DFT results

Crystal, Space group, Case, measured, Theory, Result
4H-Ge, P63/mmc, (10-11) surface, "Ge (Fd-3m): ionisation energy = 4.9 eV (photoemission threshold); Ge (cubic, Fd-3m): electron affinity = 4 eV", r²SCAN+rVV10, electron affinity χ from a semilocal functional 4.26 eV; ionization potential (semilocal DFT) 4.54 eV
monoclinic PbSnI4, "C2/m, no. 12", -, -, HSE06, theoretical minimum direct energy gap 2.59 eV
tetragonal Mg10Pd9Au2, "I4/mmm, no. 139", (110)-oriented surface, -, r2SCAN, surface energy σ 1.13 J m-2
tetragonal SnTa2O7, "I-4m2, no. 119", (001)-oriented surface, -, band alignment in G0W0 (on r²SCAN's bands), G0W0 ionization potential 8.22 eV; G0W0 electron affinity of the most stable surface 3.65 eV
tetragonal ZrSnTe, "P4/nmm, no. 129", -, "density = 7.826 g/cm³ (tetragonal, calculated from X-ray cell)", r²SCAN+rVV10, ρ 7.71 g/cm^3; decomposition energy (negative if stable) -51 meV/atom; cohesive energy of the solid 4.81 eV atom⁻¹; electronic DOS g(EF) 0.22 per eV per atom
"Si: the Si(001) surface with 1 Al, 2 O and 1 H added, structure 727ceb", -, -, -, our DFT code (PBEsol), E − E_start -1.12 eV
rhombohedral La2PtGe, "R-3m, no. 166", (10-14)-oriented surface, -, r2SCAN, surface energy σ 0.64 J m-2
Ga21In15N36 (30 nm thick) with Li-O defects, -, -, -, VASP (PBE+U), nonradiative electron capture barrier 0.187 eV; decimal logarithm of the non-radiative Shockley–Read–Hall lifetime -7.20 s
orthorhombic K5GdO4, "Pmmn, no. 59", O_i, -, r2SCAN, O–host binding energy for a single guest atom 0.62 eV; change in cell volume induced by one extra oxygen atom 5.2 Å^3; net spin moment change of the simulation cell after inserting one oxygen atom 0.00 Bohr magnetons
rhombohedral CsNi4S4, "R-3m, no. 166", -, -, PBE, volume per atom 21.8 Å3/atom
monoclinic GaAsO4, "P2_1/c, no. 14", -, -, r²SCAN+rVV10, total magnetic moment per atom 0.00 μB per atom
dimerized H2P–Si(O)–Si–F surface strained by +0.5%, -, -, -, PBE, ΔE(strain + steric) 1.11 eV per dimer; ionization energy 5.18 eV
orthorhombic Ba2P2O7, "Pnma, no. 62", -, "volume = 16.36 Å³/atom (296 K, diffraction)", r2SCAN, volume per atom 16.5 Å3/atom
"crystal of GaSe grown at anion share 1 and a temperature of 600 °C, with zinc doping of 10^18 per cm³", -, -, -, VASP (PBEsol), log10 of the free hole concentration p in cm⁻³ 17.70; decimal logarithm of the compensation charge density in cm⁻³ 14.96; solid solubility as log10(atoms/cm³) 17.58; supersaturation Δμ 0.0956 eV
Re(0001)-supported Au3Pd with an interlayer of Pd (150 °C), -, -, -, VASP (RPBE), lowest ΔE for place exchange with the second layer 0.71 eV; ΔE_ads(CO) -0.704 eV; atop M–CO stretch frequency 378 cm⁻¹; atop CO C-O stretch 2070 cm⁻¹
monoclinic ordered Na2Hg0.25Cd0.75Br4, "Pm, no. 6", -, -, HSE06, theoretical bandgap 3.04 eV